First-principles data

SrB2PtO6 (R-3, #148), +1% biaxial strain in the (11-20) plane / mTASK / theoretical min. direct gap: 3.200 eV
ScNaS2 (R-3m, #166), on the lattice of ScInS2 / r2SCAN meta-GGA / theoretical min. direct gap: 2.505 eV
SrCaAuSb (F-43m) / DD-r2SCANH / theoretical min. direct gap: 0.929 eV
ordered In0.25Al0.75Sb0.75As0.25 (P3m1, #156) / HSE06 hybrid DFT / theoretical min. direct gap: 0.375 eV
BeCaSSe (P3m1) / r2SCAN meta-GGA / theoretical min. direct gap: 2.267 eV
MgTa2O6 (C2/m, #12) / HSE06 hybrid DFT / theoretical min. direct gap: 6.160 eV; vs measured: MgTa2O6 (P42/mnm): optical gap = 4.28 eV (at an unstated temperature, from the absorption edge in transmission, on a single crystal)
Al6P2AsSb3 (P3m1, #156) / DFT-LDA / theoretical min. direct gap: 0.200 eV
MgCu2GeTe4 (I-42m), +4.5% biaxial strain in the (001) plane / HSE06 hybrid DFT / theoretical min. direct gap: 0.752 eV / E_strained − E_unstrained: 19.17 meV atom⁻¹ / average in-plane stress (tensile positive): 2.389 GPa
In2GaAl2Sb5 (Imm2) / evGW@r2SCAN / theoretical min. direct gap: 1.198 eV
K4CdP2 (R-3m, #166) / HSE06 hybrid DFT / theoretical min. direct gap: 1.689 eV
KTl2InF4 (Pm, #6) / DFT (PBEsol) / theoretical min. direct gap: 2.268 eV
Ra2ZrSnO6 (Fm-3m), +2% biaxial strain in the (001) plane / DFT (PBEsol) / theoretical min. direct gap: 3.560 eV
RbTaF6 (Fm-3m, #225), +2% uniaxial strain along [001] / HISS / theoretical min. direct gap: 9.871 eV
Mg2CdZn3O6 (P3m1, #156), +1.6% biaxial strain in the (10-10) plane, other dimensions held / HSE06 hybrid DFT / theoretical min. direct gap: 2.788 eV
LuGe2NbO8 (I-4, #82) / HSE06 hybrid DFT / theoretical min. direct gap: 4.599 eV
NaAlSe2 (C2), -1.2% uniaxial strain along [010] / HSE06 hybrid DFT / theoretical min. direct gap: 3.786 eV
La2Zr2O5Se2 (I4/mmm, #139), at 6 GPa / v2-sregTM / theoretical min. direct gap: 1.875 eV
MgCd2Be2Te5 (I-4m2), +3.38% shear strain between [001] and [110] / r2SCAN+D3(BJ) / theoretical min. direct gap: 2.079 eV
Al4AsSb3 (P-4m2) / HSE06 hybrid DFT / theoretical min. direct gap: 1.525 eV
Ga2S2Te (I4_1md, #109), +1.5% biaxial strain in the (110) plane, other dimensions held / HSE06 hybrid DFT / theoretical min. direct gap: 3.063 eV
LaYTl2Te3S (Pm, #6) / RS-DDH / theoretical min. direct gap: 1.925 eV
ordered Mg0.25Cd0.25Zn0.5Se0.5S0.5 (C2, #5), -2.25% biaxial strain in the (001) plane / HISS / theoretical min. direct gap: 3.276 eV / E_strained − E_unstrained: 6.761 meV atom⁻¹ / average in-plane stress (tensile positive): -2.087 GPa
ordered SrS0.5Te0.5 (R-3m, #166), on the lattice of Ba2STe / DD-r2SCANH / theoretical min. direct gap: 3.462 eV
MgTe (R-3m, #166), +0.5% biaxial strain in the (0001) plane / PBEsol+D3(BJ)+SOC / theoretical min. direct gap: 1.843 eV; vs measured: unstrained MgTe (F-43m): band gap = 3.6 eV
BaVBiO6 (P312) / HSE06 hybrid DFT / theoretical min. direct gap: 2.351 eV
BaPtO3 (Cmcm, #63) / GAM / theoretical min. direct gap: 0.697 eV
Ba2AlTaO6 (Fm-3m), on the lattice of Sr2AlTaO6 / HSE06 hybrid DFT / theoretical min. direct gap: 5.289 eV
MgNaAgSnS4 (I-4, #82), +2.4% uniaxial strain along [001] / HSE06 hybrid DFT / theoretical min. direct gap: 2.605 eV
ZnSbP (I2_12_12_1, #24) / HSE06 hybrid DFT / theoretical min. direct gap: 1.553 eV
ScGaN2 (Pmc21), on the lattice of ScAlN2 / HSE06 hybrid DFT / theoretical min. direct gap: 2.750 eV
CdInGaSe2Te2 (C2, #5), at 4 GPa / HSE06 hybrid DFT / theoretical min. direct gap: 1.906 eV
Ba2ReH7 (Cm), +1.6% biaxial strain in the (001) plane / HSE06 hybrid DFT / theoretical min. direct gap: 2.645 eV